Simulation summary

DFT (PBE) gives monoclinic Ag2CO3 a volume of 14 Å³/atom. Experiment gives it a volume of 12.57 Å³/atom (diffraction).

DFT (PBEsol) predicts that PdCd3 (space group Pm-3m) has a volume of 18 Å³/atom.

PET-MAD-S 1.6 (machine-learned potential) gives Ge4SnSiN8 (space group R3m) a volume of 10 Å³/atom.

revPBE predicts that rock-salt TiN (space group Fm-3m) has a volume of 10 Å³/atom. In experiments on it, the volume is 9.49 Å³/atom (diffraction).

PET-OMat-S (machine-learned potential) predicts that InGa2Al3P6 (space group Cm) has a volume of 22 Å³/atom.

DFT (PBEsol) predicts that NaBiS2 (space group R-3m) has a volume of 23 Å³/atom.

MACE-MPA-0 (machine-learned potential) gives BiSbP2O10 (space group P-1) a volume of 14 Å³/atom.

DFT (PBEsol) gives Si3GeC2 (space group P21) a volume of 14 Å³/atom.

DFT (PBEsol) gives Ta4WC5 (space group Immm) a volume of 11 Å³/atom.

DFT (PBEsol) gives MgB2H8 (space group P42nm) a volume of 8 Å³/atom.

DFT (PBEsol) predicts that MnP-type IrSi (space group Pnma) has a volume of 14 Å³/atom. As measured, it has a volume of 13.99 Å³/atom (diffraction).

PET-MAD-S 1.6 (machine-learned potential) predicts that LuScAsP (space group I-4m2) has a volume of 21 Å³/atom.

DFT (PBEsol) predicts that RbKBa6 (space group P-6m2) has a volume of 63 Å³/atom.

CHGNet 0.3.0 (machine-learned potential) predicts that CuInW2O8 (space group C2/c) has a volume of 12 Å³/atom. As measured, it has a volume of 11.68 Å³/atom (diffraction).

Stillinger-Weber (force field) gives Zn3Se2S (space group Imm2) a volume of 22 Å³/atom.

DFT (r2SCAN) gives ScGaN2 (space group P4/mmm) a volume of 11 Å³/atom.